Simulation summary

D019 ZrNi3 (space group P63/mmc) by PBEsol → DOS within ~0.4 eV of EF 0.348 states/eV per atom
Hf4ZrTiN6 (space group C2/m) by PBEsol → DOS within ~0.4 eV of EF 0.335 states/eV per atom, mixing enthalpy with respect to Immm Hf2ZrN3 and Immm Hf2TiN3 4.033 meV/atom
NbW4 (space group I4/mmm), neutral tungsten-on-niobium antisite, supercell of 25 atoms by PBEsol → DOS within ~0.4 eV of EF 0.413 states/eV per atom
NbMoAs2 (space group P-3m1), neutral arsenic-on-niobium antisite (site 2 of 2), supercell of 32 atoms by PBE → DOS within ~0.4 eV of EF 0.483 states/eV per atom
ZrV2 (space group I4_1/amd), biaxially strained by +2.4% in the (001) plane by LDA (VWN) → DOS within ~0.4 eV of EF 1.779 states/eV per atom
Co3Pd (space group Pmm2), copper on the cobalt site (site 3 of 3), with 4.17% copper by LDA → DOS within ~0.4 eV of EF 0.947 states/eV per atom, spin polarization near EF -56.37 %, total spin moment per cell 40.93 μB, largest local magnetic moment (spin contribution) 1.744 μB
Zr2AlP (space group Pmn2_1) by PBEsol → DOS within ~0.4 eV of EF 0.372 states/eV per atom
Zr3Ru3VSi2 (space group P-62m) by PW91 → DOS within ~0.4 eV of EF 0.635 states/eV per atom
AuCu3-type ScIn3, neutral oxygen interstitial defect, supercell of 32 atoms by PBE → DOS within ~0.4 eV of EF 0.443 states/eV per atom
NiRu3GeSi (space group Pmn2_1) by PBE → DOS within ~0.4 eV of EF 0.829 states/eV per atom
RuCoNiGe6 (space group P3m1), In substituting for Ge (next to 1 Co, 6 Ge and 3 Ru), 1 in 24 by PBE → DOS within ~0.4 eV of EF 0.423 states/eV per atom
ordered Ge2.5Si0.5C (space group P3m1), gallium on the germanium site (next to 3 Ge and 1 Si), substituted fraction x = 1/20 by r2SCAN+rVV10 → DOS within ~0.4 eV of EF 0.125 states/eV per atom
TaNbW2S8, sheet by r2SCAN+SOC → DOS within ~0.4 eV of EF 0.376 states/eV per atom
HfSiTe (space group P4/nmm) by rev-vdW-DF2 → DOS within ~0.4 eV of EF 0.225 states/eV per atom
PbRu3O8 (space group Cmmm) by PBE → DOS within ~0.4 eV of EF 0.624 states/eV per atom
Ti4BNS2 (space group P-3m1), neutral titanium vacancy (6-fold site), supercell of 32 atoms by PBE → DOS within ~0.4 eV of EF 0.421 states/eV per atom
MoGeSi (space group I4mm) by PBEsol → DOS within ~0.4 eV of EF 0.168 states/eV per atom
L10 CoPd by LDA → DOS within ~0.4 eV of EF 1.259 states/eV per atom, spin polarization near EF -66.68 %, largest local magnetic moment (spin contribution) 1.785 μB, unscreened plasma energy averaged over polarisation directions 6.891 eV, ħω_p,ab 6.931 eV, intraband plasma energy for polarisation parallel to the c axis 6.811 eV [observed: CoPd (alloy, Fm-3m): ordered moment 2 μB (for Co, neutron diffuse scattering)]
ScTe (space group P6_3/mmc), neutral tellurium vacancy (site 2 of 2), supercell of 32 atoms by PBE → DOS within ~0.4 eV of EF 0.780 states/eV per atom
Na9Cd2Ag16 (space group C2/m), pair in the middle configuration by PBEsol → DOS within ~0.4 eV of EF 0.270 states/eV per atom
Ti (space group P6/mmm), neutral Ti interstitial, 36-atom cell by LDA → DOS within ~0.4 eV of EF 1.135 states/eV per atom
InP3 (space group R-3m), arsenic on the phosphorus site, with 8.33% arsenic by PBE (remark: doubtful) → DOS within ~0.4 eV of EF 0.147 states/eV per atom
AlB2-type VB2, manganese on the vanadium site, substituted fraction x = 1/8 by r2SCAN+rVV10 → DOS within ~0.4 eV of EF 0.367 states/eV per atom, spin polarization near EF 2.78 %, total spin moment per cell 4.104 μB, largest local magnetic moment (spin contribution) 2.869 μB
ordered Ta0.75Nb0.25C (space group P-6m2), chlorine on the carbon site (next to 5 Ta), substituted fraction x = 1/16 by rSCAN → DOS within ~0.4 eV of EF 0.366 states/eV per atom